Computed values

* Mo2Si3C5 (space group R3m), -1.5% uniaxial strain along [0001], other dimensions held: r2SCAN+D3(BJ)+SOC electronic DOS in a window of about ±0.2 eV centered on the Fermi energy 0.301 states/eV per atom
* Sc2O (space group #129): DFT-PBEsol lowest Γ-point phonon frequency excluding acoustic modes (imaginary reported as negative) 160.7 1/cm
* Au3VS3Se (space group R3m): MACE-MPA-0 (machine-learned potential) volume per atom 26.8 Å³/atom
* MgTe (space group #166), biaxially strained by +1% in the (0001) plane, cell otherwise fixed: PBEsol+D3(BJ)+SOC theoretical minimum direct energy gap 1.813 eV [experimental value: unstrained MgTe (F-43m): band gap = 3.6 eV]
* HfTa2VC2 (space group #6): DFT-HSE06 (remark: doubtful: it includes the strain energy of another functional's geometry) formation enthalpy -0.64 eV/atom
* KAg3TiSe4 (space group #215): r2SCAN+D3(BJ)-ATM lowest Γ-point phonon frequency excluding acoustic modes (imaginary reported as negative) 30.90 1/cm, one-third of the trace of the high-frequency dielectric tensor 5.199, n∞ (orientational average) 2.280, optical anisotropy Δn (ne − no) 0.000
* Cu2CdGeSSe3 (space group Cm): PET-MAD-S 1.6 (machine-learned potential) volume per atom 22.2 Å³/atom
* Y6WO12 (space group #148): DFT-PBEsol volume per atom 13.3 Å³/atom [experimental value: volume = 13.48 Å³/atom (diffraction)]
* Si4GeC3 (space group #8): r2SCAN+SOC electronic DOS in a window of about ±0.4 eV centered on the Fermi energy 0.149 states/eV per atom
* Cs2Cd2SPo2 (space group #12), uniaxial strain ∥ [001]: +3%: DFT-r2SCAN strain energy per atom 1.871 meV/atom, applied uniaxial stress (σ > 0 for tension) 0.483 GPa
* MnGaSi (space group I4/mmm), +2% biaxial strain in the (001) plane: DFT-PBEsol (remark: without LO-TO splitting) highest Γ-point phonon frequency 454 1/cm
* BiSbTe3 (space group #10): PET-OMAD-S+D3(BJ) (machine-learned potential) lowest Γ-point phonon frequency excluding acoustic modes (imaginary reported as negative) 41.02 1/cm
* BaPdSbO6 (space group #149): DFT (LDA) lowest Γ-point phonon frequency excluding acoustic modes (imaginary reported as negative) 99.82 1/cm
* HgGeF6 (space group #148): DFT-r2SCAN volume per atom 13.3 Å³/atom
* Sr3PdAs4 (space group #71), (001) in-plane biaxial strain of +2.4%: DFT-HSE06 volume per atom 28.1 Å³/atom
* FeSi (space group #221), under 9 GPa: DFT-HSE06 (remark: doubtful: the average over energy may be far from the value at the Fermi level itself, and can even change the other way) electronic DOS in a window of about ±0.2 eV centered on the Fermi energy 0.050 states/eV per atom
* Hf2SnSb3 (space group #115), (100) in-plane biaxial strain of +2.25%: WC electronic DOS in a window of about ±0.2 eV centered on the Fermi energy 0.383 states/eV per atom
* CaLu2AlO (space group P4/mmm): DFT-HSE06 theoretical E_gap 0.00 eV
* ordered Sc0.5Al0.5N (space group #156), uniaxial strain ∥ [11-20]: -2.25%: DFT-r2SCAN a 3.316 Å, unit cell dimension c 5.238 Å, calculated density 3.374 g cm⁻³, avg. NN distance rNN 1.933 Å, shortest Sc nearest-neighbour distance 2.020 Å, longest Sc bond length in the first coordination shell 2.160 Å
* Na2MgZrS4 (space group #10): r2SCAN+D3(BJ) one-third of the trace of the high-frequency dielectric tensor 5.470, n∞ (orientational average) 2.339
* TiVC2 (space group P-6m2): DFT-PBEsol (remark: without LO-TO splitting) highest Γ-point phonon frequency 748 1/cm
* ordered Ga0.25Al0.75N (space group #160), in the unit cell of InAl3N4: mTASK theoretical E_gap 3.78 eV [experimental value: Ga0.25Al0.75N (alloy, wurtzite, P63mc): band gap = 5.25 eV (film, 300 K, deep-UV photoluminescence)]
* TaAu2 (space group #191): DFT-r2SCAN calculated density 18.57 g cm⁻³, avg. NN distance rNN 2.705 Å, a 4.644 Å, unit cell dimension c 2.753 Å, average distance from the Ta site to its 14 nearest neighbors 2.976 Å
* hexagonal BaBr2 (space group P-62m), +3% uniaxial strain along [1-100]: DFT (LDA) volume per atom 31.7 Å³/atom [experimental value: unstrained BaBr2 (Pnma): volume = 33.90 Å³/atom (diffraction)]
* KRhSe2 (space group R3m), +1.5% biaxial strain in the (0001) plane: HSE12 theoretical E_gap 2.02 eV
* CoNi5 (space group #189): SevenNet-0 (machine-learned potential) (remark: without LO-TO splitting) highest Γ-point phonon frequency 315 1/cm
* Y3Ag2Al (space group #164): DFT-PBEsol bulk resistivity × MFP, basal plane 22.86 10⁻¹⁶ Ω m², ρ0 × λ (∥ c) 37.62 10⁻¹⁶ Ω m², ν_VRH 0.331, polycrystalline longitudinal elastic wave velocity vl 4.239 km s⁻¹, transverse elastic wave velocity in the polycrystal 2.130 km s⁻¹, Debye temperature from elastic constants 249.9 K
* GaSb (space group #166), uniaxial strain ∥ [0001]: +1%: BEEF-vdW theoretical E_gap 0.00 eV [experimental value: unstrained GaSb (F-43m): band gap = 0.67 eV]
* MgTlInZnF6 (space group #216): DFT (LDA) formation enthalpy -2.54 eV/atom
* Cu2InScO4 (space group #12): DFT-r2SCAN formation enthalpy -1.97 eV/atom
* ordered Zr0.5Ti0.5PdCuIn (space group #115): SG4 volume per atom 16.1 Å³/atom
* SrSbAsO6 (space group #149): optPBE-vdW Hill-averaged shear modulus GH 51.22 GPa, Hill-averaged Young's modulus 131.6 GPa, elastic stiffness coefficient c11 232.8 GPa, elastic stiffness coefficient c12 101.7 GPa, elastic stiffness coefficient c13 51.33 GPa